rhombohedral Al$_4$O$_3$(AsO$_4$)$_2$ (R32) / HSE06 hybrid DFT / calculated lowest direct bandgap: 4.87 eV
tetragonal Be$_4$Si$_2$CN$_4$ (I-4m2) / r2SCAN+rVV10 / calculated lowest direct bandgap: 2.69 eV
hexagonal CuCrS$_2$ (P6$_3$mc) / HSE06 hybrid DFT / calculated lowest direct bandgap: 2.19 eV [observed: CuCrS2 (R3m): smallest direct gap 1.21 eV (nanostructure, UV-vis-NIR absorption)]
trigonal Zn$_4$GeTe$_5$ (P3m1) / HSE06 hybrid DFT / calculated lowest direct bandgap: 1.88 eV
tetragonal Ti$_2$Co$_2$SnTe (I-42d) / HSE06 hybrid DFT / calculated lowest direct bandgap: 1.35 eV
SbSeS5 (P1) / HSE06 hybrid DFT / calculated lowest direct bandgap: 2.41 eV
tetragonal PdPt$_7$S$_8$ (P-4) / HSE06 hybrid DFT / calculated lowest direct bandgap: 1.20 eV / density ρ: 10.49 g/cc / E$_{hull}$ (compound itself excluded from the hull): 48 meV per atom
rhombohedral Te$_3$Se$_3$ (R3) / r2SCANh / calculated lowest direct bandgap: 1.89 eV / density ρ: 5.13 g/cc / E$_{hull}$ (compound itself excluded from the hull): 4 meV per atom [observed: Se0.5Te0.5 (alloy, P3121): optical gap 0.75 eV (approximate, nominal composition, optical absorption)]
KMg2ScS4 (P-3m1) / HSE06 hybrid DFT / calculated lowest direct bandgap: 3.76 eV
tetragonal ZnBeO$_2$ (I-42d) / HSE06 hybrid DFT / calculated lowest direct bandgap: 4.61 eV / density ρ: 4.91 g/cc / E$_{hull}$ (compound itself excluded from the hull): 55 meV per atom
orthorhombic La$_2$CuSbSe$_5$ (Pnma) / HSE06 hybrid DFT / calculated lowest direct bandgap: 1.15 eV
AlN (F-43m) / HSE06 hybrid DFT / calculated lowest direct bandgap: 5.55 eV [observed: AlN (F-43m): smallest direct gap 5.93 eV (film, spectroscopic ellipsometry)]